Calculated properties

[PET-OMAD-S (machine-learned potential)] orthorhombic W2MoSi6 (space group Fmmm): modulus of rigidity (Hill average) = 165.5 GPa, E_VRH = 393.6 GPa, Poisson's ratio νH in the Hill approximation = 0.189, longitudinal wave speed cL in a polycrystal = 7.027 km s⁻¹, vt (polycrystal) = 4.351 km s⁻¹, Debye temperature from elastic constants = 602.2 K
[LDA] triclinic MgZn3Ge4As8 (space group P1), fixed MgZn3Si4As8 cell: calculated bandgap energy = 0.3 eV
[HSE06] MoSi2C3 (space group I-4m2): electronic density of states near the Fermi level (within about 0.2 eV) = 0.348 states/eV per atom
[r2SCAN] trigonal AuAg (space group P-3m1): electronic density of states near the Fermi level (within about 0.2 eV) = 0.278 states/eV per atom, average electron speed at the Fermi level = 13.22 10⁵ m/s, free-carrier plasma energy averaged over all directions = 8.704 eV, basal-plane Drude plasma energy ħω_p = 9.212 eV, Drude plasma energy ħω_p along the c axis = 7.587 eV, orientation-averaged ρλ product = 9.050 10⁻¹⁶ Ω m²; vs experimental value: Au0.5Ag0.5 (alloy, Fm-3m): plasma energy = 9.02 eV (film, Drude term of a Drude plus two-critical-point model)
[TASK] trigonal B3PAsSb (space group P3m1), +1.6% uniaxial deformation along [0001], cell otherwise fixed: calculated smallest valence-to-conduction band gap at the same k-point = 1.866 eV
[MACE-MPA-0 (machine-learned potential)] rhombohedral ordered Ta0.2Nb0.8 (space group R-3m) (remark: doubtful: it relaxed to a cell whose proportions differ from the given one's by over 8%): modulus of rigidity (Hill average) = 28.56 GPa, E_VRH = 81.20 GPa, C11 = 206.6 GPa, C12 = 156.5 GPa, C13 = 155.7 GPa, C33 = 201.4 GPa
[r2SCAN] tetragonal Pt2NiAl (space group P4/mmm): electronic density of states near the Fermi level (within about 0.2 eV) = 0.857 states/eV per atom, average electron speed at the Fermi level = 2.983 10⁵ m/s
[LDA] orthorhombic Sc2S2Se (space group Immm): electron band mass = 0.39 m₀
[HSE06] Ca2AgAs (space group Fm-3m) (remark: doubtful: the k-points may have missed a band edge, or a crossing of bands): calculated smallest valence-to-conduction band gap at the same k-point = 0.289 eV
[HSE06+D3(BJ)] orthorhombic ZnBiI (space group Cmcm): calculated bandgap energy = 0.6 eV
[GAM] CdHg3STe3 (space group Amm2), +1.6% biaxial strain in the (001) plane, other dimensions held: lowest q = 0 optical phonon frequency ν_opt (minus sign if imaginary) = 19.03 cm^-1
[PBEsol] orthorhombic Pb3CdTe4 (space group Pmmm), ε_biax = -2% in the (001) plane (remark: without LO-TO splitting): highest-frequency Γ mode without LO–TO splitting = 115 cm^-1
[GW (G0W0@PBEsol)] Rb2YScSe4 (space group P2/m), -1.2% uniaxial strain along [001]: calculated smallest valence-to-conduction band gap at the same k-point = 3.065 eV
[rMS-RPBEl] tetragonal CsZnTlF4 (space group I4mm): volume = 21 Å3/atom
[OFR2] monoclinic HfPb2 (space group P2_1/m): electronic density of states near the Fermi level (within about 0.4 eV) = 0.443 states/eV per atom
[r2SCAN] monoclinic InSb2GaAlAs5 (space group Cm): formation energy from the elements = -0.1 eV per atom
[PBEsol+D3] trigonal CsSnO6I (space group P312): harmonic mean of the directional hole effective masses = 3.533 m₀
[PBEsol] orthorhombic LaYCuGe (space group Amm2) (remark: without LO-TO splitting): highest-frequency Γ mode without LO–TO splitting = 197 cm^-1
[PBEsol] kesterite-type Cu2ZnSnSe4, ε_biax = +1% in the (001) plane: elastic strain energy = 0.995 meV per atom, mean in-plane normal stress in the tension-positive convention = 0.705 GPa
[PBEsol on HSE06 bands + spin-orbit coupling] tetragonal KNaMg2As2 (space group P4mm): μn (directional avg., T = 300 K) = 258.0 cm² V⁻¹ s⁻¹, 300 K electron mobility parallel to the basal plane = 283.2 cm² V⁻¹ s⁻¹, μn (∥ c, T = 300 K) = 207.7 cm² V⁻¹ s⁻¹, hole mobility at 300 K averaged over x, y and z = 12.67 cm² V⁻¹ s⁻¹, 300 K ab-plane hole mobility μh = 18.96 cm² V⁻¹ s⁻¹, c-axis hole mobility at 300 K = 0.096 cm² V⁻¹ s⁻¹
[HSE06] monoclinic Mg2Zn2SnPbO8 (space group C2/m): formation energy from the elements = -1.8 eV per atom
[BEEF-vdW] HfZr3Zn2 (space group P4mm): volume = 20 Å3/atom
[LDA+U] hexagonal LaAuO2 (space group P6_3/mmc): calculated smallest valence-to-conduction band gap at the same k-point = 2.570 eV
[MS2] rhombohedral AlZn3 (space group R-3m), ε_biax = -3% in the (0001) plane: electronic density of states near the Fermi level (within about 0.2 eV) = 0.290 states/eV per atom, average electron speed at the Fermi level = 13.88 10⁵ m/s